Formula & Symmetry & Case & Functional & Remark & Result & experimental value \\
\hline
C₂H₄O₂SSe & No. 7 & - & SevenNet-0+D3(BJ) (machine-learned potential) & - & average volume per atom 12.0 Å^3/atom & volume = 11.87 Å³/atom (173 K, diffraction) \\
CdGeO3 & R-3c & - & HSE06 & - & threshold energy for strong absorption (10 per micrometer) 4.504 eV; power reflection coefficient at 589 nm 11.63 %; n at 589 nm 2.035; extinction coefficient at 589 nm 0.000; n at 193 nm 2.307; extinction coefficient at 193 nm 0.459 & - \\
BeZnSiGeAs₄ & No. 1 & - & SevenNet-0+D3(BJ) (machine-learned potential) & - & average volume per atom 20.3 Å^3/atom & - \\
C₈H₆Cl₄ & No. 2 & - & SevenNet-0+D3(BJ) (machine-learned potential) & - & average volume per atom 12.4 Å^3/atom & - \\
C₁₀H₁₈Br₂N₄S₂Sn & No. 2 & under uniaxial strain of +2.4% in the [010] direction & HISS & doubtful: the cells may differ in a second way, such as a distortion that only some of them made, so their differences needn't come from the stated change & theoretical Eg 4.98 eV & - \\
Yb₆TaO₁₂ & No. 148 & - & MACE-MPA-0 (machine-learned potential) & doubtful: this method may have relaxed the cell to another structure than the given one & average volume per atom 13.4 Å^3/atom & - \\
Pd₂AuAgSn₄ & No. 164 & - & r²SCAN & - & formation energy per atom -0.27 eV/atom & - \\
GaAl₄As₄Sb & No. 119 & - & PET-OMat-S (machine-learned potential) & - & formation energy per atom -0.37 eV/atom & - \\
Ge₃SnSe₂Te₂ & No. 99 & under uniaxial strain of +1.6% in the [110] direction & HSE06 & - & theoretical direct gap Eg,dir 0.671 eV; strain energy per atom 3.456 meV atom⁻¹; σ_uniaxial (tensile > 0) 2.084 GPa & - \\
NaHgF3 & R3c & - & vdW-DF3-opt2 & - & average volume per atom 15.0 Å^3/atom & - \\
Cs2TeBr6 & Fm-3m & on the lattice of Cs2TeI6 & GLLB-SC & - & theoretical Eg 4.03 eV & - \\
AuS (gold monosulfide) & No. 225 & - & TPSS & - & DOS within ~0.2 eV of EF 0.447 states/eV per atom; Fermi velocity averaged over the Fermi surface 10.06 10⁵ m/s & - \\
SrAuAs & No. 187 & biaxial ε∥ = +0.8%, (0001) plane & HSE06 & - & theoretical Eg 0.00 eV & - \\
α-NiMoO4 & C2/m & +0.8% biaxial strain in the (100) plane & GGA-PBEsol & - & largest local spin magnetic moment μ_spin 1.518 Bohr magnetons; strain energy per atom 1.064 meV atom⁻¹; average in-plane stress (σxx + σyy)/2 (tensile > 0) 1.791 GPa & unstrained NiMoO4 (C2/m): ordered moment = 1.62 μB (for Ni, 1.5 K, neutron powder diffraction) \\
In₅Ga₂PSb₆ & No. 160 & biaxial ε∥ = +1%, (0001) plane & GGA-PBEsol & - & strain energy per atom 1.793 meV atom⁻¹; average in-plane stress (σxx + σyy)/2 (tensile > 0) 0.926 GPa & - \\
NiSnBiSb & No. 6 & - & PBEsol+DMFT & - & maximum long-time d-shell magnetic moment in the paramagnetic phase 0.089 Bohr magnetons; largest instantaneous d-shell moment m_inst 0.971 Bohr magnetons; quasiparticle mass renormalization 1.217 & - \\
Cd2GeSe4 & Ama2 & - & LAK & doubtful: it includes the strain energy of another functional's geometry & formation energy per atom -0.48 eV/atom & - \\
cubic TiS2 & Fd-3m & - & LDA & - & average volume per atom 17.9 Å^3/atom & TiS2 (C2/m): volume = 39.12 Å³/atom (diffraction) \\
Sr2Hg3ZnGa4 & P-4m2 & - & GGA-PBEsol & - & ρ 8.354 g/cc; mean nearest-neighbour distance 2.800 Å; a 4.437 Å; lattice parameter c 11.32 Å; mean first-shell distance ⟨R⟩ for the Hg site 2.692 Å & - \\
RhSeSO₈ & No. 8 & - & PBEsol+DMFT & - & theoretical Eg 0.52 eV & - \\
CaAgBi & P4/nmm & - & HSE06 & - & theoretical Eg 0.00 eV & - \\
Cs₂Pb₂AsP & No. 160 & - & GGA-PBEsol & - & theoretical Eg 0.61 eV & - \\
C6H2B2Cl2Se4 & P-1 & at 2 GPa & optB88-vdW & - & theoretical Eg 2.91 eV & - \\
SnZn₄Te₅ & No. 166 & - & r²SCAN & - & a 4.130 Å; lattice parameter c 50.79 Å; ρ 6.762 g/cc; mean nearest-neighbour distance 2.881 Å & - \\